Simulation summary

Within GFN1-xTB (tight binding), Ga<sub>3</sub>AlO<sub>6</sub> in R3 ([0001] axis strained uniaxially by -0.75%) is found to have a volume of 10.3 Å³ per atom.
Within GGA-PBEsol, Si<sub>2</sub>CGe in R3m ([0001] axis strained uniaxially by +3%) is found to have a volume of 14.8 Å³ per atom.
Within r²SCAN, TiMoAgCu<sub>2</sub> in I4mm is found to have a volume of 14.4 Å³ per atom.
Within GGA-PBEsol, Li<sub>2</sub>InAlTe<sub>4</sub> in I-4 is found to have a volume of 31.0 Å³ per atom.
Within MACE-MPA-0 (machine-learned potential), Au<sub>2</sub>SiP<sub>2</sub> in Cmcm is found to have a volume of 19.9 Å³ per atom.
Within GFN1-xTB (tight binding), Ga<sub>2</sub>PAs in P3m1 is found to have a volume of 23.2 Å³ per atom.
GaInO<sub>3</sub> in C2/m was studied in LDA, where its volume equals 11.4 Å³ per atom. When GaInO3 (P63/mmc) is measured, the volume is 11.42 Å³/atom (diffraction).
GeSi<sub>2</sub>C<sub>2</sub> in R3m (at a pressure of 1 GPa) was studied in GFN1-xTB (tight binding) (remark: doubtful: it relaxed to a cell whose proportions differ from the given one's by over 8%), where its volume equals 13.8 Å³ per atom.